DFT results

With GGA-PBEsol, we obtain for WMo3N2 (space group Imm2) a volume of 11.9 Å³ per atom.

With r2SCAN+D3(BJ), we obtain for a sheet of In3GaSe3S (space group Cm) (1 layer) an energy of formation of -0.61 eV per atom.

With GGA-PBEsol, we obtain for the V_Al^{0} defect in Al3GaO8Zn2 (space group R-3m) (28-atom simulation cell) a mean outward shift of the defect site's first shell of neighbours of 0.174 Å and a largest shift of a host atom of 0.223 Å.

With HSEsol, we obtain for a film with its surfaces parallel to the (11-20) planes of tantalum(III) nitride (ca. 7 Å thick, outermost tantalum exchanged for molybdenum) a calculated band gap of 0.00 eV.

With HSE06, we obtain for the (11-20) surface of CdHgSeTe (space group R3m) (6.7 Å film) an electron affinity of 4.05 eV.

Calculations on GeO8SiSn2 (space group P2/m) with MACE-MPA-0 (machine-learned potential) (remark: doubtful: the cell and its end members may not have kept one structure) yield an energy of mixing from Ge3SiO8 and Sn3SiO8 in the P2/m structure of 26.83 meV/atom.

With GGA-PBEsol, we obtain for the (010) surface of In2GaSb3 (space group Imm2) (13.5 Å film) a surface energy of 0.47 J/m².

With LDA, we obtain for a 2D slab of alpha-germanium(II) selenide (space group Pnma) (2 ML) an ionization potential of 4.43 eV. Measurements on GeSe (orthorhombic (GeS-type, Pnma)) find an ionisation energy of 5.47 eV (photoemission).

Calculations on a neutral S vacancy in a sheet of WS2 (36-atom cell, W-rich) with LDA (remark: doubtful: it includes the strain energy of another functional's geometry) yield a defect formation energy of 1.91 eV.

Calculations on a 2D slab of Br2GeI2Sn (space group P2/m) (3 ML) with rVV10 yield a cleavage energy of 0.27 J/m².

Calculations on AlAs3Ga2(010) surface (space group Imm2) (d_slab = 18.1 Å) with r2SCAN+D3(BJ) yield an ionization potential of 5.38 eV.

With MACE-MPA-0+D3(BJ) (machine-learned potential), we obtain for rutile tin(IV) oxide an energy of formation of -1.94 eV per atom. Measurements on it find a formation enthalpy of -577.6 kJ/mol (tetragonal, 298.15 K).

Calculations on InAlO3 (space group R32) with GGA-PBE yield an elastic constant C44 of 75.56 GPa, a highest zone-centre vibration of the computed cell of 651.0 cm⁻¹, a Poisson's ratio (Hill average) of 0.304, a longitudinal speed of sound in a polycrystal of 7.200 km/s, a transverse speed of sound in a polycrystal of 3.823 km/s and an elastic Debye temperature of 573.4 K.

With revTPSS, we obtain for Mg3Zn3Te5Se (space group P31m) (remark: doubtful: it includes the strain energy of another functional's geometry) an energy of mixing from MgZnTe2 and MgZnSe2 in the P3m1 structure of 23.93 meV/atom.

Calculations on Cd4O3S (space group Pm-3m) with GGA-PBEsol (remark: doubtful) yield a density of states within about 0.4 eV of the Fermi level of 0.024 states/eV per atom.

With GGA-PBEsol, we obtain for ordered GeS0.2Te0.8 (space group Cm) (remark: doubtful: it includes the strain energy of another functional's geometry) an energy of formation of -0.15 eV per atom.